formula  space group  system  theory  remark  result  expt.
PtZrHfS<sub>6</sub>  P3m1  -  HSE12  -  calculated band gap 1.59 eV  -
CoTiSi  P-62m  -  SCAN  doubtful: the average over energy may be far from the value at the Fermi level itself, and can even change the other way  near-Fermi-level density of states (DOS, window half-width ≈ 0.2 eV) 0.637 states/eV per atom  -
TiZrTe<sub>4</sub>  C2/m  +1.2% uniaxial strain along [100]  rVV10  -  a-axis length 15.15 Å; b-axis lattice constant 3.914 Å; lattice parameter c 6.812 Å; density ρ 6.003 g/cm³; average nearest-neighbor distance 2.847 Å; shortest Zr–X distance (X in the first shell) 2.913 Å  -
GaCu<sub>2</sub>Ti  Fm-3m  -  r2SCAN  -  electron-phonon resistivity at 300 K 18.2 μΩ cm  -
Zn<sub>2</sub>CdMg<sub>2</sub>Te<sub>5</sub>  R3m  -  SCAN  doubtful: it includes the strain energy of another functional's geometry  formation energy -0.66 eV/atom  -
Ti<sub>2</sub>Ta<sub>2</sub>C<sub>3</sub>  R3m  -  HSE06  -  calculated band gap 0.00 eV  -
Al<sub>3</sub>Ru<sub>4</sub>W  I4/mmm  -2.25% uniaxial strain along [100]  MACE-MPA-0 (machine-learned potential)  -  axial stress under uniaxial loading (tensile positive) -8.394 GPa  -
6H-SiC  P63mc  +1.6% biaxial strain in the (0001) plane  GW (G0W0 from HSE06)  -  calculated E<sub>g</sub>^dir 4.410 eV  unstrained SiC (cubic, F-43m): smallest direct gap 6.0 eV (300 K)
CoK<sub>2</sub>F<sub>2</sub>Br<sub>2</sub>  C2/m  -1% biaxial strain in the (001) plane  HSE06  -  maximum site-projected spin moment 2.627 μ_B; strain energy per atom 0.697 meV atom⁻¹; half-trace of the in-plane stress tensor (compression negative) -0.480 GPa  -
In3Al3NP5  P3m1  at 4.5 GPa  HISS  -  calculated band gap 0.72 eV  -
B<sub>2</sub>NP  Pmn2<sub>1</sub>  -1.5% uniaxial strain along [010]  PBEsol  -  softest optical mode frequency at q = 0 (negative if unstable) 206.6 cm⁻¹; orientation-averaged phonon thermal conductivity at room temperature 81.13 W/m·K; isotopically pure lattice thermal conductivity κ<sub>pure</sub> at room temperature, averaged over x, y and z 86.01 W/m·K  -
AlGaNP  P3m1  -  SOGGA11  -  cell volume per atom 15.1 Å³ per atom  -
cinnabar (HgS)  P3221  -  sX-LDA  -  calculated band gap 1.99 eV  band gap 2.1 eV (red HgS)
In<sub>2</sub>Sr<sub>2</sub>O<sub>5</sub>  I-42m  on the lattice of Ba2In2O5  HLE16  -  average ε<sub>∞</sub> 3.428; orientationally averaged refractive index in the long-wavelength limit 1.851; n<sub>e</sub> − n<sub>o</sub> -0.028  -
GeF<sub>4</sub>  I-43m  -  r²SCAN+D3(BJ)  -  cell volume per atom 15.1 Å³ per atom  volume 16.50 Å³/atom (diffraction)
IrMnMoSi  Imm2  -  SOGGA  -  magnetic moment per atom 0.54 μB/atom  -
IrCaP  P-6m2  -  PET-OMat-S (machine-learned potential)  -  Voigt–Reuss–Hill shear modulus 43.39 GPa; Young's modulus E in the Hill approximation 114.2 GPa; second-order elastic constant C<sub>11</sub> 220.2 GPa; second-order elastic constant C<sub>12</sub> 126.6 GPa; second-order elastic constant C<sub>13</sub> 48.21 GPa; second-order elastic constant C<sub>33</sub> 120.7 GPa  -
ZnInAsSe  R3m  -1% biaxial strain in the (0001) plane  PBEsol  doubtful: the gap is so narrow that the bands may be crossed or inverted  calculated E<sub>g</sub>^dir 0.023 eV  -
MgZn<sub>2</sub>Nb  P4/mmm  on the lattice of NbZn2Al  PBEsol  -  electron-phonon resistivity at 300 K 12.2 μΩ cm  -
V<sub>2</sub>TaN<sub>3</sub>  R32  -  PBEsol  -  near-Fermi-level density of states (DOS, window half-width ≈ 0.2 eV) 0.113 states/eV per atom; Voigt–Reuss–Hill shear modulus 252.8 GPa; Young's modulus E in the Hill approximation 613.0 GPa; second-order elastic constant C<sub>11</sub> 638.9 GPa; second-order elastic constant C<sub>12</sub> 217.4 GPa; second-order elastic constant C<sub>13</sub> 150.7 GPa  -
MgO  -  +1.5% uniaxial strain along [111]  WC  -  strain energy per atom 2.185 meV atom⁻¹; axial stress under uniaxial loading (tensile positive) 4.956 GPa  -
Zn<sub>5</sub>MgS<sub>4</sub>Se<sub>2</sub>  P3m1  +2% biaxial strain in the (0001) plane, other dimensions held  r²SCAN+D3(BJ)-ATM  -  average ε<sub>∞</sub> 5.389; orientationally averaged refractive index in the long-wavelength limit 2.321; n<sub>e</sub> − n<sub>o</sub> -0.022  -
A15 Nb3Sn  Pm-3n  -2% uniaxial strain along [111]  HSE06  -  cell volume per atom 18.5 Å³ per atom  unstrained Nb3Sn (Pm-3n): volume 18.42 Å³/atom (diffraction)
SrBa<sub>2</sub>O<sub>3</sub>  Immm  -3% uniaxial strain along [010]  SevenNet-0 (machine-learned potential)  -  strain energy per atom 5.708 meV atom⁻¹; axial stress under uniaxial loading (tensile positive) -3.106 GPa  -
Ba₂Br₂FH  P4̄m2  -  DD-r²SCANH  -  calculated band gap 6.20 eV  -
HfCdAg<sub>2</sub>Se<sub>2</sub>Te<sub>2</sub>  Fmm2  -  AM05  doubtful: it includes the strain energy of another functional's geometry  formation energy -0.39 eV/atom  -
Sc<sub>3</sub>SeTe<sub>2</sub>  Immm  -  r2SCAN  without LO-TO splitting  ω<sub>max</sub>(Γ) 266 cm⁻¹  -
PbAuNaSe<sub>2</sub>  P2/c  -  PBEsol  -  formation energy -0.53 eV/atom  -
Ca<sub>2</sub>NI  P6<sub>3</sub>/mmc  +1% biaxial strain in the (10-10) plane  PBEsol  -  cell volume per atom 22.3 Å³ per atom  -
ZrSn2O6  P-31m  -  OFR2  -  cell volume per atom 12.2 Å³ per atom  -
NbS<sub>2</sub>Cl<sub>2</sub>  C2/m  on the lattice of NbSe2Cl2  rVV10  without LO-TO splitting  ω<sub>max</sub>(Γ) 554 cm⁻¹  -
LaInS3  Pnma  -  PBEsol  -  average ε<sub>∞</sub> 8.684; orientationally averaged refractive index in the long-wavelength limit 2.947  -